r²SCAN gives orthorhombic BiIn2O2 (space group Fmmm) a volume of 19.1 Å³ per atom. PBEsol predicts that rhombohedral Zn4HgSTe4 (space group R3m) (-0.5% uniaxial deformation along [1-100]) has a volume of 27.3 Å³ per atom. PET-OMAD-S (machine-learned potential) predicts that alpha-zinc pyrovanadate (+1% isotropic strain within the (001) plane) has a volume of 13.4 Å³ per atom. In the lab, unstrained Zn2V2O7 (C2/m) shows a volume of 12.71 Å³/atom (diffraction). MACE-MPA-0 (machine-learned potential) predicts that hexagonal Ru3W (space group P63/mmc) has a volume of 14.5 Å³ per atom. PBEsol gives Mg3ZrTi2Pd6 (space group Immm) a volume of 15.9 Å³ per atom. PET-OMat-S (machine-learned potential) predicts that tetragonal SnMg2SiN4 (space group I-42m) (external pressure of 8 GPa) has a volume of 11.8 Å³ per atom. LDA predicts that tetragonal Rh2LaAsP (space group I4mm) has a volume of 17.4 Å³ per atom. PBEsol+U+D3(BJ) gives trigonal Ga2ZnGeO6 (space group P-3m1) a volume of 10.9 Å³ per atom. PBEsol gives zinc-blende beryllium monosulfide (space group F-43m) a volume of 14.2 Å³ per atom. r²SCAN gives monoclinic BiIn2SbSe4 (space group P2/m) (-0.8% isotropic strain within the (001) plane) a volume of 27.7 Å³ per atom. PBEsol predicts that rhombohedral ordered Sr0.5Ca0.5S (space group R-3m) has a volume of 24.5 Å³ per atom. r²SCAN predicts that tetragonal InAu2Pd (space group P4/mmm) has a volume of 17.5 Å³ per atom. PBEsol predicts that trigonal AlGa2PAs2 (space group P3m1) (external pressure of 2 GPa) has a volume of 21.4 Å³ per atom. HSEsol+SOC predicts that Cd2SnPbPSb3 (space group P1) has a volume of 31.8 Å³ per atom. AM05 predicts that hexagonal SrCa2Br6 (space group P-62m) has a volume of 28.1 Å³ per atom. r2SCAN+D3(BJ)-ATM predicts that Hg3SSe2 (space group P3m1) has a volume of 28.0 Å³ per atom.